{"compound": "chalcopyrite CdGeP2", "space_group": "I-42d", "method": "LDA", "atomic volume [Å³/atom]": 21.8, "measured": "volume 22.15 Å³/atom (diffraction)"}
{"compound": "SrPtGe3", "space_group": "I4mm, #107", "system": "external pressure of 5 GPa", "method": "r²SCAN+rVV10", "atomic volume [Å³/atom]": 19.4}
{"compound": "A15 V3Au", "space_group": "Pm-3n, #223", "system": "(001)-plane biaxial strain: +2.4%", "method": "HSE06", "atomic volume [Å³/atom]": 14.6, "measured": "unstrained V3Au (Pm-3m): volume 15.57 Å³/atom (diffraction)"}
{"compound": "BeCd2Te3", "space_group": "Cmc2_1, #36", "method": "r²SCAN+D3(BJ)-ATM", "atomic volume [Å³/atom]": 29.9}
{"compound": "KHF", "space_group": "C2/m, #12", "method": "PET-MAD-S 1.6 (machine-learned potential)", "atomic volume [Å³/atom]": 17.8}
{"compound": "Ba2Sr2Ag4SbAs3", "space_group": "Cm, #8", "method": "r2SCAN", "atomic volume [Å³/atom]": 27.3}
{"compound": "GaAl3N3As", "space_group": "P3m1, #156", "method": "HSE06", "atomic volume [Å³/atom]": 13.1}
{"compound": "zinc-blende Si0.5Ge0.5", "system": "(111)-plane biaxial strain: +2.4%", "method": "PBEsol", "atomic volume [Å³/atom]": 22.1}
{"compound": "NaBiHf2O6", "space_group": "R3, #146", "system": "[11-20] axis strained uniaxially by +3%", "method": "r2SCAN", "atomic volume [Å³/atom]": 13.6}
{"compound": "GaBNAs", "space_group": "P-6m2, #187", "system": "external pressure of 1 GPa", "method": "rev-vdW-DF2", "atomic volume [Å³/atom]": 15.7}
{"compound": "Hf2ZrTiO8", "space_group": "Cmm2, #35", "system": "(001)-plane biaxial strain: +1.2%", "method": "HSE06", "atomic volume [Å³/atom]": 12.2}
{"compound": "MgPbHg2S4", "space_group": "I-42m, #121", "method": "PBEsol", "atomic volume [Å³/atom]": 26.6}
{"compound": "TiVCo2Sb2", "space_group": "P-4m2, #115", "method": "MACE-MPA-0 (machine-learned potential)", "atomic volume [Å³/atom]": 16.6}
{"compound": "Cs2PbH4", "space_group": "I4/mmm, #139", "method": "PBEsol+SOC", "atomic volume [Å³/atom]": 22.7}
{"compound": "ordered Mg0.4Cd0.6S", "space_group": "R-3m, #166", "method": "OFR2", "atomic volume [Å³/atom]": 18.8}
{"compound": "VNb", "space_group": "Cmmm, #65", "method": "MS-B86bl", "atomic volume [Å³/atom]": 15.7}
{"compound": "Nb3Au2", "space_group": "I4/mmm, #139", "system": "[100] axis strained uniaxially by +1.5%", "method": "BLYP", "atomic volume [Å³/atom]": 18.9, "measured": "unstrained Nb3Au2 (I4/mmm): volume 17.34 Å³/atom (diffraction)"}
{"compound": "LaAuGa6", "space_group": "P4/mmm, #123", "method": "WC", "atomic volume [Å³/atom]": 19.6}
{"compound": "NbMoCo6", "space_group": "P4/mmm, #123", "method": "MACE-MPA-0 (machine-learned potential)", "atomic volume [Å³/atom]": 12.0}
{"compound": "Ta2NiAl3", "space_group": "R-3m, #166", "method": "PBEsol", "atomic volume [Å³/atom]": 14.5}
{"compound": "Y2Pt2Cu", "space_group": "Immm", "method": "BEEF-vdW", "atomic volume [Å³/atom]": 20.7}
{"compound": "Ca2IrNi", "space_group": "R3m", "method": "r²SCAN+D3(BJ)", "atomic volume [Å³/atom]": 26.1}
{"compound": "Te5Se3O16", "space_group": "Pm", "method": "MACE-MPA-0+D3(BJ) (machine-learned potential)", "remark": "doubtful: it relaxed to a cell whose proportions differ from the given one's by over 8%", "atomic volume [Å³/atom]": 15.1}
{"compound": "KAcTe2", "space_group": "R-3m, #166", "method": "r2SCAN", "atomic volume [Å³/atom]": 41.7}